First-principles data

When Co2NiAl5 (I4mm) (-2.4% uniaxial strain along [100]) is calculated with DFT (PBEsol), the DOS near E_F (about ±0.2 eV) is 0.560 states/eV per atom, the ΔE vs. the undeformed cell is 2.210 meV/atom and the σ (uniaxial, tension positive) is -2.247 GPa.
When Ti3AuIn2 (P4/mmm) (+3% biaxial strain in the (001) plane, other dimensions held) is calculated with optB88-vdW, the DOS near E_F (about ±0.2 eV) is 0.983 states/eV per atom.
When Ti2MoRh (Fm-3m) (on the lattice of Ti2MoCo) is calculated with WC, the DOS near E_F (about ±0.2 eV) is 0.870 states/eV per atom and the average Fermi velocity is 3.592 10⁵ m/s.
We ran SOGGA on tetragonal PdIn6 (P4/mmm, no. 123) and found that its DOS near E_F (about ±0.2 eV) is 0.499 states/eV per atom.
We ran r2SCAN+D3(BJ) on trigonal HfTa2S2Se4 (P3m1, no. 156) ((0001) biaxial strain, ε = +4.5%) and found that its DOS near E_F (about ±0.2 eV) is 0.640 states/eV per atom, its ΔE vs. the undeformed cell is 57.11 meV/atom and its average in-plane normal stress (+ tensile, − compressive) is 8.357 GPa.
When rhombohedral TiNbZrS3Se3 (R3, no. 146) is calculated with HSE06+D3(BJ), the DOS near E_F (about ±0.2 eV) is 0.330 states/eV per atom.
We ran HSE06 hybrid DFT on Ni5Al (P4/mmm) (remark: doubtful: the cell isn't fully relaxed) and found that its DOS near E_F (about ±0.2 eV) is 0.298 states/eV per atom, its spin polarization near the Fermi level is -18.66 % and its largest local magnetic moment (spin contribution) is 0.882 μ_B.
We ran vdW-DF-C09 on monoclinic Ni4AuIn (C2/m, no. 12) (pressurized to 2.5 GPa) and found that its DOS near E_F (about ±0.2 eV) is 1.243 states/eV per atom.
We ran TM on Co4NiAg3 (R-3m) and found that its DOS near E_F (about ±0.2 eV) is 0.866 states/eV per atom, its spin polarization near the Fermi level is -64.59 % and its largest local magnetic moment (spin contribution) is 1.817 μ_B.
When orthorhombic Ir2PtNiSi4 (Amm2, no. 38) is calculated with OFR2, the DOS near E_F (about ±0.2 eV) is 0.293 states/eV per atom.
When ThCu2Sb2 (P-3m1) is calculated with DFT (PBEsol), the DOS near E_F (about ±0.2 eV) is 0.179 states/eV per atom.
We ran DFT (PBEsol) on orthorhombic Co2Pd2Cu3 (Imm2, no. 44) and found that its DOS near E_F (about ±0.2 eV) is 1.038 states/eV per atom, its spin polarization near the Fermi level is -70.22 % and its largest local magnetic moment (spin contribution) is 1.833 μ_B.
We ran GAM on tetragonal Au2NiSn (P4/mmm, no. 123) and found that its DOS near E_F (about ±0.2 eV) is 0.618 states/eV per atom, its average Fermi velocity is 5.573 10⁵ m/s, its G_VRH is 36.96 GPa, its Young's modulus (Voigt–Reuss–Hill average) is 99.02 GPa, its single-crystal elastic constant C11 is 127.9 GPa and its single-crystal elastic constant C12 is 104.0 GPa.
When orthorhombic CoAgInBi (Pmn21, no. 31) (-0.75% [100] uniaxial strain) is calculated with r2SCAN meta-GGA, the DOS near E_F (about ±0.2 eV) is 0.548 states/eV per atom, the ΔE vs. the undeformed cell is 0.211 meV/atom and the σ (uniaxial, tension positive) is -0.387 GPa.
We ran HSE06 hybrid DFT on monoclinic AlPS2 (P2/c, no. 13) and found that its DOS near E_F (about ±0.2 eV) is 0.147 states/eV per atom.
When L12 Fe3Ge is calculated with PBEsol+SOC, the DOS near E_F (about ±0.2 eV) is 0.773 states/eV per atom, the largest local magnetic moment (spin contribution) is 2.106 μ_B and the largest single-atom μ_orb (magnitude) is 0.059 μ_B. In experiments on it, the ordered moment is 2.2 μB (for Fe, by magnetisation measurements).
We ran TPSS on orthorhombic iron monoboride (Cmcm, no. 63) (+1.5% [010] uniaxial strain) and found that its DOS near E_F (about ±0.2 eV) is 0.686 states/eV per atom, its average Fermi velocity is 3.093 10⁵ m/s, its spin polarization near the Fermi level is -43.82 % and its largest local magnetic moment (spin contribution) is 1.545 μ_B. When unstrained FeB (Pnma) is measured, the ordered moment is 1.1 μB (for Fe, 4 K, magnetisation).
When trigonal Mg3Pd4Hg2 (P-3m1, no. 164) is calculated with DFT-LDA, the DOS near E_F (about ±0.2 eV) is 0.356 states/eV per atom.
We ran DFT (PBEsol) on rhombohedral Mg2Sc2Pt3 (R-3m, no. 166) ((0001) biaxial strain, ε = +1.5%) and found that its DOS near E_F (about ±0.2 eV) is 0.550 states/eV per atom, its ΔE vs. the undeformed cell is 5.199 meV/atom and its average in-plane normal stress (+ tensile, − compressive) is 3.018 GPa.
We ran DFT (PBEsol) on orthorhombic PtBiSe (Pmn21, no. 31) and found that its DOS near E_F (about ±0.2 eV) is 0.534 states/eV per atom, its G_VRH is 29.61 GPa, its Young's modulus (Voigt–Reuss–Hill average) is 81.18 GPa, its Hill-averaged Poisson ratio is 0.371, its v_L (polycrystal) is 3.543 km/s and its polycrystalline shear wave velocity is 1.606 km/s.
When La4CoBi2 (I4/mmm) is calculated with HSE12, the DOS near E_F (about ±0.2 eV) is 0.590 states/eV per atom.
When tetragonal Co5AgCu (I4mm, no. 107) is calculated with DFT (PBEsol), the DOS near E_F (about ±0.2 eV) is 1.098 states/eV per atom, the spin polarization near the Fermi level is -72.70 % and the largest local magnetic moment (spin contribution) is 1.709 μ_B.
We ran WC on antiperovskite tetracobalt nitride (pressurized to 12 GPa) and found that its DOS near E_F (about ±0.2 eV) is 1.313 states/eV per atom, its spin polarization near the Fermi level is -76.74 % and its largest local magnetic moment (spin contribution) is 1.883 μ_B. Measurements on Co4N (Pm-3m) find an ordered moment of 1.75 μB (film, for Co, 17 K, polarised neutron reflectivity at 0.5 T).
When trigonal HfNbPtS6 (P3m1, no. 156) is calculated with r2SCAN meta-GGA, the DOS near E_F (about ±0.2 eV) is 0.264 states/eV per atom.